Task: estimate the PET-OMAD-S (machine-learned potential) result for Mg2Zn2STe3 (Cm).
Answer: V/N 27.8 Å3/atom

Task: estimate the DFT-PBEsol result for Au2ZnGeS4 (I-42m).
Answer: V/N 20.9 Å3/atom

Task: estimate the DFT (LDA) result for MoSiC2 (P-4m2).
Answer: V/N 11.4 Å3/atom

Q: What does DFT-PBEsol give for Pb2AlBiO6 (lead aluminum bismuth oxide) (Fm-3m) (at 6 GPa)?
A: The V/N is 12.3 Å3/atom.

Q: What does SevenNet-l3i5 (machine-learned potential) give for Hf2ZrNbO8 (hafnium zirconium niobium oxide) (Pmm2) (+0.75% uniaxial strain along [100])?
A: The V/N is 11.4 Å3/atom.

Q: What does SevenNet-0 (machine-learned potential) give for cubic perovskite caesium niobate?
A: The V/N is 14.5 Å3/atom.
As measured, CsNbO3 (P21/c) has a volume of 18.67 Å³/atom (diffraction).

Q: What does rVV10 give for scandium (Sc) (Im-3m)?
A: The V/N is 24.4 Å3/atom.
When Sc (P63/mmc) is measured, the volume is 24.81 Å³/atom (diffraction).

Task: estimate the TPSS result for WMoO6 (tungsten molybdenum oxide) (P4/n) (+1.5% biaxial strain in the (001) plane).
Answer: V/N 14.4 Å3/atom

Q: What does DFT-r2SCAN give for hafnium(IV) selenide (HfSe2) (P2_1/c)?
A: The V/N is 23.3 Å3/atom.

Task: estimate the PET-OMAD-S (machine-learned potential) result for HfZrTi2Si8 (Cm).
Answer: V/N 15.0 Å3/atom

Q: What does GFN1-xTB (tight binding) give for CuPt-ordered Ga2PAs (R3m) (+2% uniaxial strain along [11-20])?
A: The V/N is 23.4 Å3/atom.

Task: estimate the DFT-PBEsol result for MgCdS2 (magnesium cadmium sulfide) (P3m1).
Answer: V/N 24.0 Å3/atom

Q: What does GFN1-xTB (tight binding) give for HfTi3O8 (hafnium titanium oxide) (C222) (-2% biaxial strain in the (001) plane)?
A: The V/N is 10.5 Å3/atom.

Q: What does DFT-PBE give for delta-tantalum mononitride?
A: The V/N is 10.8 Å3/atom.
Experiment gives TaN (P6/mmm) a volume of 11.31 Å³/atom (diffraction).

Task: estimate the SevenNet-l3i5 (machine-learned potential) result for Sr2TiPbO6 (strontium titanium lead oxide) (I4/m).
Answer: V/N 13.7 Å3/atom

Q: What does DFT-PBE give for bismuth oxysulphide (Bi2O2S) (I4/mmm)?
A: The V/N is 18.3 Å3/atom.